WTi3C4 (P-6m2) was studied in r2SCAN meta-GGA, where its volume equals 11 Å^3/atom.
PbF2 (Fm-3m) was studied in optPBE-vdW, where its volume equals 18 Å^3/atom. Experimentally, it has a volume of 17.38 Å³/atom (diffraction).
Within HSE06 hybrid DFT, SrMgZrPt2 (I-4m2) is found to have a volume of 23 Å^3/atom.
W4NiGaC2 (P-6m2) was studied in r2SCAN meta-GGA, where its volume equals 13 Å^3/atom.
KRb2VO4 (I-42m) (pressure: 2.5 GPa) was studied in r2SCAN meta-GGA, where its volume equals 19 Å^3/atom.
tungsten tetrachloride oxide (I4) was studied in rVV10, where its volume equals 23 Å^3/atom. Measurements on it find a volume of 23.94 Å³/atom (diffraction).
Within GFN1-xTB (tight binding), GaAl3P3Sb (Cm) is found to have a volume of 22 Å^3/atom.
half-Heusler ZrRhBi was studied in DFT (PBEsol), where its volume equals 21 Å^3/atom.
Within PET-OMat-S (machine-learned potential), ZrTi2VGe2 (P4mm) is found to have a volume of 17 Å^3/atom.
VW2N3 (R32) was studied in DFT (PBEsol), where its volume equals 10 Å^3/atom.
Within r²SCAN+SOC, SrRu2GeAs (I4mm) is found to have a volume of 19 Å^3/atom.
CsLiMnTe2 (I-4m2) (under biaxial strain of +1.6% in the (001) plane) was studied in SevenNet-0 (machine-learned potential) (remark: not the ground state), where its volume equals 34 Å^3/atom.